Simulation summary

Crystal & Space group & System & Functional & Remark & Result & measured \\
\hline
Au2Cu & Cmmm & - & LAK & doubtful: it includes the strain energy of another functional's geometry & heat of formation 0.0 eV atom⁻¹ & - \\
D03 Fe3Ge & - & - & WC & - & net magnetization 1.3 Bohr magnetons per atom & saturation moment per atom 1.323 μB (saturation magnetisation) \\
NbMn2Ga & Fm-3m & spins alternating (110) planes & HSE & - & volume 16 Å^3/atom & - \\
Ca2MnSe3 & Cmcm & spins ferromagnetic & HSE12s & - & net magnetization 0.8 Bohr magnetons per atom & - \\
CrGeAl2 & I4/mmm & - & PBEsol+DMFT & - & largest persistent d-electron local moment in the paramagnet 1.840 Bohr magnetons; maximum instantaneous local moment of a d shell 2.572 Bohr magnetons & - \\
ReRh5Ni2 & I4/mmm & - & r²SCAN & - & net magnetization 0.2 Bohr magnetons per atom & - \\
rock-salt YSb & Fm-3m & - & r²SCAN & - & ν_VRH 0.241; polycrystalline longitudinal sound velocity 4.472 km/s; shear sound speed (polycrystalline) 2.611 km/s; ΘD (elastic) 277.5 K & - \\
ZrS2O6 & P-3m1 & - & DFT-LDA & - & computed smallest direct gap 3.808 eV & - \\
Cs3InF4 & R3m & - & SevenNet-l3i5 (machine-learned potential) & - & K0 13 GPa & - \\
KYHfTiO6 & F-43m & - & G0W0+BSE & - & refractive index at λ = 589 nm from the Bethe–Salpeter equation 2.244 & - \\
Pb4SnS4Te & I4mm & -0.5% uniaxial strain along [100] & r²SCAN & - & electron effective mass m* 0.22 m_0 & - \\
NbVPt2 & P4/mmm & - & GGA-PBEsol & - & heat of formation -0.6 eV atom⁻¹ & - \\